{"formula": "monoclinic Al6AsSb5", "sg": "Pm, monoclinic", "xc": "DFT-PBEsol", "formation energy [eV per atom]": -0.15}
{"formula": "orthorhombic vanadium diselenide (VSe2)", "sg": "Imma, orthorhombic", "xc": "DFT-PBEsol", "magnetic moment [μB per atom]": 0.33}
{"formula": "YInGa2N4", "sg": "Cm", "xc": "DFT-PBE", "lowest optical phonon at the zone centre (negative if imaginary) [cm⁻¹]": -257.2}
{"formula": "monoclinic NiCoO2", "sg": "P2/m, monoclinic", "case": "+0.8% equibiaxial strain in (100)", "xc": "DFT-PBE", "volume [Å³ per atom]": 9.4}
{"formula": "InGa4AlN6", "sg": "Cm", "xc": "HSE06@PBE", "calculated smallest direct gap [eV]": 2.691}
{"formula": "hexagonal Ga2CaP2", "sg": "P6_3/mmc, hexagonal", "case": "P = 3 GPa", "xc": "DFT-r2SCAN", "remark": "without LO-TO splitting", "highest zone-center phonon [cm⁻¹]": 346}
{"formula": "trigonal In2PAs", "sg": "P3m1, trigonal", "xc": "PET-OMAD-S (machine-learned potential)", "elastic constant C44 [GPa]": 23.57, "Poisson's ratio (Hill average)": 0.301, "Vickers hardness (empirical estimate) [GPa]": 4.075, "longitudinal speed of sound in a polycrystal [km/s]": 4.271, "transverse speed of sound in a polycrystal [km/s]": 2.278, "elastic Debye temperature [K]": 253.2}
{"formula": "monoclinic Sn3TiS4Se4", "sg": "Cm, monoclinic", "case": "uniaxially strained by -3% along [100]", "xc": "PET-OMAD-S (machine-learned potential)", "energy relative to the unstrained cell [meV/atom]": 4.312, "uniaxial stress, positive in tension [GPa]": -1.945}
{"formula": "trigonal AlGaN2", "sg": "P3m1, trigonal", "case": "+1% equibiaxial strain in (0001)", "xc": "DFT-HSE06", "calculated band gap [eV]": 4.04}
{"formula": "Al2B4N5Sb", "sg": "P-3m1", "xc": "PBE+D3(BJ)", "density of states within about 0.4 eV of the Fermi level [states/eV per atom]": 0.272}
{"formula": "CsMgBr3", "sg": "P63/mmc", "case": "on the lattice of CsCdBr3", "xc": "HSE06@PBE", "calculated band gap [eV]": 5.27}
{"formula": "trigonal SnGe2Se3", "sg": "P-3m1, trigonal", "case": "+1% equibiaxial strain in (0001)", "xc": "AM05", "volume [Å³ per atom]": 23.4}
{"formula": "rhombohedral CdPbSe2", "sg": "R-3m, rhombohedral", "case": "(0001) biaxial strain, ε∥ = +3%, ε⊥ = 0", "xc": "DFT-PBEsol", "remark": "doubtful: the gap is so narrow that the bands may be inverted", "hole mass (harmonic mean over directions) [m_e]": 0.281}
{"formula": "δ-tantalum nitride", "sg": "Fm-3m, cubic", "xc": "DFT-PBE", "bulk modulus [GPa]": 331, "experimental value": "TaN (phase not stated): bulk modulus 288 GPa"}
{"formula": "tetragonal InPS4", "sg": "I-4, tetragonal", "case": "-1% equibiaxial strain in (001)", "xc": "SevenNet-0 (machine-learned potential)", "volume [Å³ per atom]": 25.5, "experimental value": "unstrained InPS4 (I-4): volume 23.87 Å³/atom (diffraction)"}
{"formula": "monoclinic molybdenum diphosphide (MoP2)", "sg": "C2/m, monoclinic", "xc": "SevenNet-0 (machine-learned potential)", "formation energy [eV per atom]": -0.60}